We ran PBEsol on a V(W)^× center in TiWN2 (space group P-3m1) (36-site supercell, all Δμ = 0 relative to the elemental phases) and found that its defect formation energy is 1.97 eV. When tin dioxide (0001) (space group P3221) (8.5 Å thick film) is calculated with HSE06@PBE, the electron affinity is 5.62 eV. Experimentally, SnO2 (P42/mnm) has an electron affinity of 4.8 eV. When 4H-silicon carbide (10-10) (5.4 Å film with H-terminated surfaces) is calculated with PBE, the calculated band gap is 3.18 eV. As measured, bulk SiC (4H, P63mc) has a band gap of 3.23 eV (approximate). We ran PBE+D3(BJ) on the (10-11) surface of Sn4As3 (space group R-3m) (3.5 Å film) and found that its surface energy is 0.72 J/m2. We ran revPBE on Co2InLi3O6 (space group C2/m) and found that its shear modulus (Hill average) is 56.71 GPa, its Young's modulus (Hill average) is 145.5 GPa, its highest zone-centre vibration of the computed cell is 539.6 cm⁻¹, its Poisson's ratio (Hill average) is 0.283, its longitudinal speed of sound in a polycrystal is 6.107 km/s and its transverse speed of sound in a polycrystal is 3.359 km/s. When Si5C3Ge2 (space group C2) is calculated with HSE06, the calculated band gap is 1.17 eV. We ran PBEsol on a Pb(In) center (site 1 of 4) in AlGaIn4P6 (space group P1) (1/16 substitution) and found that its lattice constant a is 4.063 Å, its lattice constant b is 8.118 Å, its lattice constant c is 9.123 Å, its mean distance from the doped site to its 4 nearest neighbours is 2.667 Å and its change in volume per atom is 1.022 %. When Zn3S2Se (010) (space group Imm2) (5.8 Å thick film) is calculated with PBEsol, the surface energy is 0.56 J/m2. We ran PBEsol on cesium strontium chloride (space group Cm) and found that its lattice constant a is 7.941 Å, its lattice constant b is 7.926 Å, its lattice constant c is 5.624 Å, its density is 3.067 g/cm³, its mean distance to the nearest neighbour is 2.977 Å and its β of the conventional cell is 90.35 °. When chalcostibite copper antimony disulfide (100) (12.0 Å thick film) is calculated with PBEsol, the surface energy is 0.47 J/m2. We ran PBE+rVV10L on a freestanding sheet of AsP (space group C2) (layer count 3) and found that its ionization energy is 4.37 eV. When a (10-10) slab of InSc2 (roughly 9 Å in thickness, outermost Sc sites occupied by Hf) is calculated with PBE, the density of states within about 0.2 eV of the Fermi level is 1.203 states/eV per atom. When NbTiO4 (010) (space group Cmmm) (10.2 Å thick film) is calculated with PBEsol, the calculated band gap is 0.00 eV. We ran PBE+D2 on the (0001) surface of delta-Al3Ni2 (space group P-3m1) (14.7 Å film) and found that its calculated band gap is 0.00 eV. We ran PBE on a neutral Si-on-C antisite (next to 4 V) in VSiC2 (space group P3m1) (32-atom cell, from the pure elements) and found that its defect formation energy is 2.37 eV. We ran RPBE on NaCl-type hafnium carbide (001) (11.6 Å thick film) (remark: doubtful: it includes the strain energy of another functional's geometry) and found that its surface energy is 1.64 J/m2. In the lab, HfC (phase not stated) shows a mean surface energy of 2.13 J/m² (1723 K, multiphase equilibrium). When a freestanding sheet of NbSSe (space group R3m) (1-layer-thick film) is calculated with SevenNet-l3i5 (machine-learned potential) (remark: doubtful: it includes the strain energy of another functional's geometry), the energy of formation is -0.92 eV/atom. We ran rev-vdW-DF2 on a sheet of MgPbO2 (space group P4mm) (1 layer) and found that its calculated smallest direct gap is 2.095 eV. We ran PBEsol on the (111) surface of Al (space group Fm-3m) (9.3 Å film) and found that its work function is 4.09 eV. In the lab, it shows a work function of 4.25 eV (single crystal, (111) face, clean surface). When a freestanding sheet of TiSSe (space group R3m) (layer count 2) is calculated with LDA (remark: doubtful), the electron affinity is 6.02 eV. When 2H-AgGaO2 (space group P63/mmc) is calculated with PBEsol, the calculated widest gap near the Fermi level is 0.697 eV and the calculated gap between filled and empty levels is 0.697 eV. Experiment gives AgGaO2 (R-3m) an optical gap of 2.38 eV (optical onset). When TaLaBa2O6 (010) (space group C2/m) (9.1 Å thick film) is calculated with HSE06@PBE, the ionization energy is 6.17 eV. When wurtzite indium nitride (10-10) (9.2 Å thick film) is calculated with HSEsol, the calculated smallest direct gap is 0.974 eV. When bulk InN (P63mc) is measured, the band gap is 0.7 eV (300 K, direct). We ran revPBE on the (110) surface of Hf6Al2CN (space group C2/m) (6.3 Å film) (remark: doubtful: it includes the strain energy of another functional's geometry) and found that its surface energy is 2.26 J/m2.